First-principles data

Zn2Be8Se7S3 (P1, triclinic)
functional: r2SCAN+rVV10
calculated band gap: 3.1 eV

Dy12Si12O41 (C2/m)
functional: r2SCAN
remark: 4f levels left out
calculated band gap: 4.6 eV

LiCa2InSi2 (Pnma)
functional: HSE06
calculated band gap: 0.3 eV

KBaScPoO6 (F-43m, cubic)
functional: HSE06
calculated band gap: 2.6 eV

Ga19SbAs20 (I-4)
functional: r2SCANh
calculated band gap: 0.6 eV

HgBe7Te8 (P1)
functional: r2SCAN
calculated band gap: 2.0 eV

PbZrO3 (Pnma)
functional: DD-RSH-CAM with spin-orbit coupling
calculated band gap: 3.8 eV

WO2 (P63/mmc, hexagonal)
functional: r2SCAN+rVV10
calculated band gap: 1.2 eV

RbCr3O5 (P21/m, monoclinic)
functional: HSE06
calculated band gap: 4.0 eV

Nd2CuGa3 (Imm2)
functional: PBEsol
remark: 4f levels left out
calculated band gap: 0.0 eV

KMnS2 (Pnma, orthorhombic)
functional: HSE06
calculated band gap: 1.9 eV

K2Ir8BeAl5Ge2 (I4/mmm, tetragonal)
functional: r2SCAN
calculated band gap: 0.0 eV

Y2(CN2)NCl (Cmmm, orthorhombic)
functional: r2SCAN
calculated band gap: 2.3 eV

monoclinic Y2O3 (C2/m)
functional: DD-RSH-CAM with spin-orbit coupling
calculated band gap: 6.9 eV
measured: Y2O3 (Ia-3): band gap 5.7 eV

W10Se19 (Imm2, orthorhombic)
functional: HSE06
calculated band gap: 1.4 eV

LiAc2NbO6 (P21/c, monoclinic)
functional: HSE06
calculated band gap: 5.1 eV

La7O8Te2 (I4mm, tetragonal)
functional: HSE06
calculated band gap: 0.0 eV

BiBO3 (P63)
functional: HSE06 with spin-orbit coupling
calculated band gap: 3.3 eV

zinc-blende BeTe
functional: G0W0 with spin-orbit coupling
calculated band gap: 2.9 eV
measured: band gap 2.7 eV (zincblende)

Mo2GaB2 (Pmmn)
functional: PBEsol
calculated band gap: 0.0 eV

SrY3Si4 (Pmmn, orthorhombic)
functional: PBEsol
calculated band gap: 0.0 eV

CaSnS2 (P21/m, monoclinic)
functional: HSE06+D3
calculated band gap: 2.3 eV

Na22Sb7S31 (P1, triclinic)
functional: HSE06
calculated band gap: 1.4 eV

AgNiO2 (Pmmn, orthorhombic)
functional: r2SCAN
calculated band gap: 0.0 eV

MgSe (Cmcm, orthorhombic)
functional: r2SCAN+rVV10
calculated band gap: 2.4 eV
measured: MgSe (zinc blende, F-43m): band gap 4.05 eV (300 K)

Sr9Bi4O3 (I4mm)
functional: G0W0 with spin-orbit coupling
calculated band gap: 1.1 eV

LaAcO3 (P3m1, trigonal)
functional: HSE06
calculated band gap: 5.2 eV

příbramite (CuSbSe2) (Pnma)
functional: HSE06
calculated band gap: 0.9 eV
measured: band gap 1.09 eV (approximate value)

Nb2Mo2O11 (Imm2, orthorhombic)
functional: DD-r2SCANH with spin-orbit coupling
calculated band gap: 3.8 eV

SrCaNCl (P21/m, monoclinic)
functional: HSE06
calculated band gap: 3.1 eV

Sr4Sb2O (I4mm)
functional: r2SCAN
calculated band gap: 1.4 eV

TlGaO2(OH)2 (P21/m, monoclinic)
functional: HSE06+D3
calculated band gap: 2.7 eV